DFT results

TaNb2AsO10 (space group P-4) by DFT-PBE (remark: doubtful: it includes the strain energy of another functional's geometry) -> formation energy -2.21 eV per atom
MoSSe (space group P6̄m2, hexagonal), (0001) plane strained biaxially by -0.8% by GW (G0W0 from PBE) (remark: doubtful) -> computed band gap 1.16 eV [expt.: MoSSe (Janus 1H monolayer, P3m1): optical gap 1.75 eV (monolayer, 77 K, photoluminescence)]
Sb₃In₂GaSe₆Te₃, 2D slab by PW91 (remark: doubtful) -> electron affinity 4.28 eV
aluminum gallium nitride (AlGa₅N₆) (space group P31m, trigonal) by RPBE (remark: doubtful: it includes the strain energy of another functional's geometry) -> formation energy -0.40 eV per atom
antiperovskite Sc₃SnC by DFT-r2SCAN -> density of states within about 0.2 eV of the Fermi level 0.483 states/eV per atom
ordered In₀.₅Sc₀.₅N (space group P3m1, trigonal), using the InAlN₂ cell parameters by HSE03 -> computed smallest direct gap 2.877 eV
SnSi₂Ge₃ (space group C222, orthorhombic) by GFN1-xTB (tight binding) -> volume 24.4 Å³ per atom
PbGe (space group F-43m) by MS2 (remark: without LO-TO splitting) -> highest zone-center phonon frequency 186 cm⁻¹